First-principles data

At the PET-MAD-S 1.6 (machine-learned potential) level, Al2PAs [R3m] shows a bulk modulus B_0 of 73 GPa. As measured, Au (Fm-3m) has a bulk modulus of 180 GPa (fcc). According to PBEsol, gold (Au) has a bulk modulus B_0 of 174 GPa. At the SevenNet-0 (machine-learned potential) level, Sc3GaH12 [R-3m] shows a bulk modulus B_0 of 19 GPa. At the PET-OMat-S (machine-learned potential) level, InCo4Fe2Si [R-3m, #166] shows a bulk modulus B_0 of 181 GPa. At the PBEsol level, ordered Ga0.8Al0.2P [R3m, #160] shows a bulk modulus B_0 of 85 GPa. According to SevenNet-l3i5 (machine-learned potential), NaLiTaNbO6 [R3] has a bulk modulus B_0 of 89 GPa. Experiment gives Rh (Fm-3m) a bulk modulus of 270.4 GPa (300 K). According to PET-OMat-S (machine-learned potential), elemental rhodium (Rh) has a bulk modulus B_0 of 244 GPa. According to LDA, ilmenite-type MgSnO3 [R-3] has a bulk modulus B_0 of 157 GPa. According to PBEsol, InBNP [R3m] has a bulk modulus B_0 of 136 GPa. According to PBEsol, ordered Cd0.5Mg0.5S0.5Se0.5 [P3m1, #156] has a bulk modulus B_0 of 54 GPa. Experiment gives HgS (P3221) a bulk modulus of 19.4 GPa (powder, high-pressure X-ray diffraction to 20 GPa). According to PBEsol, beta-HgS [F-43m] has a bulk modulus B_0 of 60 GPa. In the lab, TaP (I41md) shows a bulk modulus of 225 GPa (synchrotron XRD in a diamond anvil cell). At the PET-OMat-S (machine-learned potential) level, tantalum monophosphide (TaP) [P-6m2, #187] shows a bulk modulus B_0 of 197 GPa. At the PET-OMat-S (machine-learned potential) level, Y2Pd2BiSb [R3m] shows a bulk modulus B_0 of 82 GPa. At the BLYP level, In3P2Sb [Imm2, #44] shows a bulk modulus B_0 of 41 GPa. At the rVV10 level, CdGe2Br6 [P-3m1, #164] shows a bulk modulus B_0 of 22 GPa. Measurements on Mg2Si (Fm-3m) find a bulk modulus of 55 GPa. According to r2SCAN, beta-dimagnesium silicide has a bulk modulus B_0 of 59 GPa.